At the DFT-LDA level, SnSeTe in Pm shows a density of states within about 0.4 eV of the Fermi level of 0.433 states/eV per atom.
According to MACE-MPA-0 (machine-learned potential), Ce2MnN2Cl2 in I4/mmm (+3% uniaxial strain along [001], other dimensions held) has an energy relative to the unstrained cell of 0.370 meV/atom and a uniaxial stress, positive in tension of -0.424 GPa.
According to PET-OMAD-S (machine-learned potential), tetragonal PbTiO3 (lead titanate) in I4/mcm, No. 140 (at 16 GPa) has a volume of 11.2 Å³ per atom. Measurements on PbTiO3 (P4mm) at ambient pressure find a volume of 12.67 Å³/atom (158 K, diffraction).
At the SevenNet-0 (machine-learned potential) level, orthorhombic CdZnSnO4 in Pmma, No. 51 (-0.8% biaxial strain in the (001) plane) shows a volume of 13.3 Å³ per atom.